compound & space group & case & experiment & method & result \\
\hline
orthorhombic silicon diselenide & - & -1.5% isotropic strain within the (100) plane & unstrained SiSe2 (Ibam): volume = 28.25 Å³/atom (diffraction) & r2SCAN+D3(BJ) & mean atomic volume 27 A^3/atom \\
SrLuAl4Ge4 & P2/m & +2.4% biaxial strain in the (001) plane & - & GGA-PBEsol & D(E) averaged from about 0.2 eV below to about 0.2 eV above E_F 0.249 states/eV per atom \\
Pt₄MgLi & P6̄, hexagonal & - & - & optB88-vdW & D(E) averaged from about 0.2 eV below to about 0.2 eV above E_F 0.463 states/eV per atom \\
TiHf₂SiO₈ & I4̄m2, tetragonal & - & - & GGA-PBEsol & effective mass of electrons 1.68 m0 \\
silver (Ag) & - & - & C44 = 45.4 GPa (cubic, 298 K), Poisson's ratio = 0.37 (fcc, 298 K), longitudinal speed of sound = 3704 m/s, or 3.704 km/s (293 K), transverse speed of sound = 1.59 km/s (polycrystal, 293 K), Debye temperature = 220 K (approximate value) & r²SCAN & elastic stiffness coefficient c44 46.95 GPa; Poisson's ratio from the Hill-averaged bulk and shear moduli 0.365; longitudinal wave speed c_L in a polycrystal 3.754 km/s; S-wave velocity of the polycrystalline material 1.728 km/s; θ_D from elastic constants 224.1 K \\
Pb₄AuRh & I422, tetragonal & uniaxially strained by +0.8% along [110] & - & GGA-PBEsol & length of lattice vector a 6.980 angstrom; unit-cell edge length c 5.765 angstrom; mass per unit volume 13.35 g/cc; ⟨d_NN⟩ 2.955 angstrom; shortest Au–neighbor distance in the first coordination shell 2.883 angstrom; distance from gold to the furthest atom in its first coordination sphere 3.000 angstrom \\
monoclinic tungsten diphosphide & - & under 1.5 GPa & - & r²SCAN & distance from phosphorus to the furthest atom in its first coordination sphere 2.742 angstrom; volumetric strain -0.776 % \\
beta-gallium(II) sulfide & - & -2.25% (0001) biaxial strain, out-of-plane dimension fixed & - & LDA & strain-induced change in total energy 10.96 meV/atom; average of the two in-plane principal stresses (tension taken as positive) -3.966 GPa \\